{"compound": "BaVO2H", "space_group": "P4/mmm", "method": "GGA-PBEsol", "V/N [Å^3/atom]": 12.1}
{"compound": "In2AlNAs2", "space_group": "P-3m1", "method": "PBEsol+D3(BJ)", "N(E) within ~0.2 eV of EF [states/eV per atom]": 0.350}
{"compound": "Pt-Ni-Zn compound PtNi4Zn", "space_group": "Cmmm, #65", "system": "ferromagnetic (001) planes stacked antiferromagnetically", "method": "GGA-PBEsol", "energy with respect to the ferromagnetically initialized state [meV per Ni atom]": 14.09}
{"compound": "AgCuHgGeSe4", "space_group": "Ama2, #40", "system": "uniaxial [100] strain of -1.2%", "method": "WC", "N(E) within ~0.4 eV of EF [states/eV per atom]": 0.392}
{"compound": "Li-Zn-In compound LiZnIn2", "space_group": "R-3m, #166", "method": "AM05", "N(E) within ~0.2 eV of EF [states/eV per atom]": 0.376}
{"compound": "Cu2TlIn5P4S4", "space_group": "I-42m", "method": "MACE-MPA-0 (machine-learned potential)", "isotropic shear modulus μ (Hill approximation) [GPa]": 22.81, "polycrystalline Young's modulus (Hill) [GPa]": 60.97, "stiffness matrix element C11 [GPa]": 84.22, "stiffness matrix element C12 [GPa]": 54.57, "stiffness matrix element C13 [GPa]": 52.63, "stiffness matrix element C33 [GPa]": 73.73}
{"compound": "manganese selenide MnSe2", "space_group": "P-3m1, #164", "system": "↑↑↓", "method": "rev-vdW-DF2", "largest atomic spin magnetic moment [Bohr magnetons]": 2.718, "ΔE vs. the calculation with initially parallel spins [meV per Mn atom]": 9.355, "N(E) within ~0.4 eV of EF [states/eV per atom]": 0.626, "spin polarization near EF [%]": -14.10, "observed": "MnSe2 (pyrite, Pa-3): ordered moment 5 μB (for Mn)"}
{"compound": "hcp Ni", "system": "-2% equibiaxial strain in (10-10)", "method": "GGA-PBEsol", "V/N [Å^3/atom]": 10.2, "observed": "unstrained Ni (Fm-3m): volume 10.94 Å³/atom (293 K, diffraction)"}
{"compound": "barium calcium lead oxide Ba3CaPb2O9", "space_group": "P-3m1, #164", "method": "MACE-MPA-0 (machine-learned potential)", "V/N [Å^3/atom]": 17.1}
{"compound": "Pt2In3", "space_group": "P-3m1", "system": "-3% uniaxial strain along [11-20]", "method": "r²SCAN", "remark": "doubtful", "E(ε) − E(0) [meV per atom]": 5.232}
{"compound": "ordered NbS1.5Te0.25Se0.25", "space_group": "Pm, #6", "method": "r2SCAN+D3(BJ)", "E_form [eV atom⁻¹]": -1.13}
{"compound": "MoHf2Se3Te3", "space_group": "P3m1, #156", "system": "same cell size and shape as MoW2Se3Te3", "method": "HSE", "calculated band gap [eV]": 0.00}
{"compound": "zirconium cobalt silicide Zr2CoSi2", "space_group": "C2/m, #12", "system": "uniaxial [001] strain of +1.5%", "method": "GGA-PBEsol", "N(E) within ~0.2 eV of EF [states/eV per atom]": 0.711, "E(ε) − E(0) [meV per atom]": 2.649, "stress along the uniaxial loading direction (positive for tension) [GPa]": 3.595}
{"compound": "fcc Au", "method": "r²SCAN", "V/N [Å^3/atom]": 17.6, "observed": "volume 16.88 Å³/atom (293 K, diffraction)"}
{"compound": "ruthenium boride RuB", "space_group": "Immm, #71", "method": "PET-MAD-S 1.6 (machine-learned potential)", "bulk modulus B0 [GPa]": 319, "observed": "RuB (P-6m2): bulk modulus 261 GPa (powder)"}
{"compound": "vanadium zirconium platinum sulfide VZrPt2S8", "space_group": "P3m1, #156", "system": "at 1 GPa", "method": "HSE06+D3(BJ)", "largest atomic spin magnetic moment [Bohr magnetons]": 1.263}
{"compound": "sodium zinc arsenide NaZn4As3", "space_group": "R-3m, #166", "method": "HSE", "lattice constant a [angstrom]": 4.160, "c [angstrom]": 32.95, "ρ_calc [g/cm3]": 5.138, "average nearest-neighbor distance [angstrom]": 2.557, "shortest Zn nearest-neighbour distance [angstrom]": 2.453, "longest Zn bond length in the first coordination shell [angstrom]": 2.631, "observed": "a = 4.169, c = 32.86 Å (200 K, diffraction)"}
{"compound": "W4Ru5Al", "space_group": "P4/mmm", "method": "vdW-DF-cx", "N(E) within ~0.2 eV of EF [states/eV per atom]": 0.860}
{"compound": "laitakarite (Bi4Se3)", "space_group": "R-3m, #166", "system": "+2% equibiaxial strain in (10-10)", "method": "vdW-DF3-opt1", "E(ε) − E(0) [meV per atom]": 3.123, "average in-plane stress (tensile positive) [GPa]": 0.987}
{"compound": "Hf3Cu4SiGe", "space_group": "P-6, #174", "method": "HSE", "N(E) within ~0.2 eV of EF [states/eV per atom]": 0.240}
{"compound": "ScGe3O6H3", "space_group": "R3m, #160", "method": "GGA-PBEsol", "calculated direct band gap [eV]": 2.157}
{"compound": "CuPt-ordered InAs0.5Sb0.5", "method": "SevenNet-0 (machine-learned potential)", "V/N [Å^3/atom]": 33.0}
{"compound": "C25H20BrNO3", "space_group": "P1, #1", "system": "at 1.5 GPa", "method": "HLE16", "calculated band gap [eV]": 2.94}
{"compound": "Zn3SeTe2", "space_group": "C222, #21", "method": "HSE", "calculated direct band gap [eV]": 1.377}